Calculations on ScLaO₃ (Imma) with TPSS (remark: doubtful: it includes the strain energy of another functional's geometry) yield a formation energy per atom of -3.59 eV/atom. Calculations on Cu₆Co₃TiZr₂ (Cmcm) with DFT-r2SCAN yield a formation energy per atom of -0.09 eV/atom. With DFT-r2SCAN, we obtain for half-Heusler TiNiPb (F-43m) a formation energy per atom of -0.31 eV/atom. Calculations on Zn₂AuTi (P4/mmm) with DFT-r2SCAN yield a formation energy per atom of -0.25 eV/atom. Calculations on VWAl (P3m1) with MS-PBEl yield a formation energy per atom of -0.16 eV/atom. Calculations on IrY₆O₁₂ (R-3) with DFT-r2SCAN yield a formation energy per atom of -3.31 eV/atom. With DFT-PBEsol, we obtain for Ni₆Co₃Fe₅ (Cm) a formation energy per atom of 0.01 eV/atom. With DFT-PBEsol, we obtain for Sn₂CdMgCs₄ (C2/m) (C2/m ordering, 33% unlike pairs) a formation energy per atom of -0.20 eV/atom. With PET-OMat-S (machine-learned potential), we obtain for CoPt3Ni12 (P4/mmm) a formation energy per atom of -0.05 eV/atom. Calculations on Ni₃Nb (P6₃/mmc) with DFT-PBEsol yield a formation energy per atom of -0.32 eV/atom. In the lab, Ni3Nb (Pmmn) shows a formation enthalpy of -130 kJ/mol (give or take 0.049, by calorimetry). With LAK, we obtain for Co₂AgTi (P4/mmm) (remark: doubtful: it includes the strain energy of another functional's geometry) a formation energy per atom of 0.26 eV/atom. Calculations on Ta3NbCo8Ga4 (Pm-3m) (spins ferromagnetic) with MS-B86bl (remark: doubtful: it includes the strain energy of another functional's geometry) yield a formation energy per atom of -0.45 eV/atom. With WC, we obtain for Pd₂SnTe₃Se₃ (P3m1) (remark: doubtful: it includes the strain energy of another functional's geometry) a formation energy per atom of -0.26 eV/atom. Calculations on Sr₂Mg₂SiGa (P2₁/m) with DFT-HSE06 (remark: doubtful: it includes the strain energy of another functional's geometry) yield a formation energy per atom of -0.38 eV/atom. Calculations on Al₃NiPdPtZr₃ (P-62c) with MACE-MPA-0 (machine-learned potential) yield a formation energy per atom of -0.83 eV/atom. Calculations on alpha-WB (I4₁/amd) with DFT-r2SCAN yield a formation energy per atom of -0.38 eV/atom. Experimentally, WB (I41/amd) has a formation enthalpy of -17 kcal/mol (298 K). With DFT-PBEsol, we obtain for AlIn₄AgSe₈ (P-42m) a formation energy per atom of -0.51 eV/atom. Calculations on SrSO₃ (P2₁/m) with DFT (LDA) yield a formation energy per atom of -2.70 eV/atom. Experiment gives SrSO3 (phase not stated) a formation enthalpy of -1177 kJ/mol (298 K). With DFT-r2SCAN, we obtain for Mo2NiAs (P21/m) a formation energy per atom of -0.06 eV/atom. With PET-OMat-S+D3(BJ) (machine-learned potential), we obtain for Sn₂Zr₂S₅Se₃ (P3m1) a formation energy per atom of -1.00 eV/atom. With DFT-PBEsol, we obtain for AgNi₂S₄ (Fd-3m) a formation energy per atom of -0.30 eV/atom. With MACE-MPA-0 (machine-learned potential), we obtain for Fe₃ZnS₄ (P-43m) (remark: not the ground state) a formation energy per atom of -0.21 eV/atom. With DFT-r2SCAN, we obtain for InGa2BP4 (P1) a formation energy per atom of -0.23 eV/atom. Calculations on Cd₄CuPd₅ (P4/mmm) with SG4 (remark: doubtful: it includes the strain energy of another functional's geometry) yield a formation energy per atom of -0.35 eV/atom. Calculations on In₄NAs₂Sb (R3m) with DFT-PBEsol yield a formation energy per atom of 0.08 eV/atom. Calculations on ZnGeH6 (R-3) with DFT-PBEsol yield a formation energy per atom of 0.29 eV/atom. Calculations on Cr₄N (Pm-3m) with RPA@PBEsol (remark: doubtful: it includes the strain energy of another functional's geometry) yield a formation energy per atom of -0.08 eV/atom. With PET-OMat-S (machine-learned potential), we obtain for Al₅PtCo₂Cu₂ (C2/m) a formation energy per atom of -0.51 eV/atom. With r²SCAN+D3(BJ), we obtain for ReNbSe₄ (Pm) a formation energy per atom of -0.78 eV/atom. Calculations on AlZn₃ScO₆ (R3m) with AM05 (remark: doubtful: it includes the strain energy of another functional's geometry) yield a formation energy per atom of -2.30 eV/atom. With PET-OMat-S (machine-learned potential), we obtain for LiTi2C (R-3m) a formation energy per atom of -0.38 eV/atom. With DFT-PBEsol, we obtain for CdLiKS₂ (C2/m) a formation energy per atom of -1.06 eV/atom.